Crystal  Symmetry  Case  Functional  Result  observed
trigonal LiInP  P-3m1  -  r2SCAN  theoretical smallest direct gap 1.040 eV  -
GeSiO4  Cmmm  on the lattice of SnSiO4  PBEsol  theoretical smallest direct gap 1.139 eV  -
LiAg3ZrSe4  P-43m  -  DD-r2SCANH  theoretical smallest direct gap 3.051 eV  -
tetragonal ordered SrGe<sub>0.5</sub>Si<sub>0.5</sub>N<sub>2</sub>  I-4  constrained to the Ca<sub>2</sub>GeSiN<sub>4</sub> lattice  HSE06  theoretical smallest direct gap 5.327 eV  -
cubic VCoSi  F-43m  +2.4% biaxial strain in (001), no Poisson relaxation  DD-RSH-CAM  theoretical smallest direct gap 1.356 eV  -
monoclinic InGaB<sub>3</sub>P<sub>5</sub>  Cm  constrained to the InGaB<sub>3</sub>As<sub>5</sub> lattice  HSE06  theoretical smallest direct gap 1.395 eV  -
orthorhombic ordered Ba<sub>0.25</sub>Ca<sub>0.75</sub>O  Cmmm  -  DSH  theoretical smallest direct gap 5.892 eV  -
monoclinic ScInSe<sub>3</sub>  P2<sub>1</sub>/m  -  DD-RSH-CAM  theoretical smallest direct gap 2.345 eV  -
rhombohedral RbRhS<sub>2</sub>  R-3m  -  r2SCANh  theoretical smallest direct gap 2.197 eV  -
trigonal Pb<sub>2</sub>H<sub>2</sub>O<sub>2</sub>ClBr  P3m1  -  DSH  theoretical smallest direct gap 5.101 eV  -
tetragonal BeAl<sub>2</sub>SiN<sub>4</sub>  I-42m  -  r2SCAN  theoretical smallest direct gap 4.045 eV  -
monoclinic RbPBr<sub>6</sub>  C2/m  -  HSE06  theoretical smallest direct gap 1.720 eV; hole mass (harmonic mean over directions) 1.067 m_e  -
SrHfF6  Fm-3m  -  HSE06  theoretical smallest direct gap 9.282 eV  -
trigonal Sc<sub>2</sub>AlN<sub>3</sub>  P-3m1  +2.4% isotropic strain within the (0001) plane  sX-LDA  theoretical smallest direct gap 2.827 eV  -
chalcostibite copper antimony disulfide  Pnma  -  PBEsol  theoretical smallest direct gap 0.919 eV  smallest direct gap 1.6 eV (300 K, optical absorption)
ZrOHI  R-3m  on the lattice of ThOHI  rVV10  theoretical smallest direct gap 2.353 eV  -
orthorhombic CsAg<sub>2</sub>F<sub>3</sub>  Immm  -  r2SCAN+D3(BJ)-ATM+SOC  theoretical smallest direct gap 1.748 eV  -
rhombohedral CuGePS  R3m  -  HISS  theoretical smallest direct gap 1.180 eV; shear modulus (Hill average) 51.14 GPa; Young's modulus (Hill average) 129.1 GPa; elastic constant C11 164.8 GPa; elastic constant C12 55.81 GPa; elastic constant C13 47.15 GPa  -
moganite (silicon dioxide)  -  +1.5% isotropic strain within the (100) plane  r2SCAN+rVV10  theoretical smallest direct gap 6.700 eV  unstrained SiO2 (P42/mnm): optical gap 8.75 eV (single crystal, 290 K, optical absorption threshold)
tetragonal ordered Si<sub>0.5</sub>Ge<sub>0.1</sub>Sn<sub>0.4</sub>  I-4m2  pressure: 4 GPa  HISS+SOC  theoretical smallest direct gap 0.951 eV  -
tetragonal ordered AlP<sub>0.5</sub>As<sub>0.5</sub>  P-4m2  uniaxial strain ε = +2.4% along [001]  AM05  theoretical smallest direct gap 1.492 eV  -
triclinic KSnS<sub>3</sub>  P-1  -1.5% isotropic strain within the (001) plane  RS-DDH  theoretical smallest direct gap 3.082 eV  -
orthorhombic Sr<sub>2</sub>Bi<sub>2</sub>O<sub>7</sub>  Imma  uniaxial strain ε = -0.8% along [001]  r2SCAN  theoretical smallest direct gap 1.056 eV  -
YInS2  P63/mmc  -  HSE06  theoretical smallest direct gap 2.427 eV; hole mass (harmonic mean over directions) 0.307 m_e  -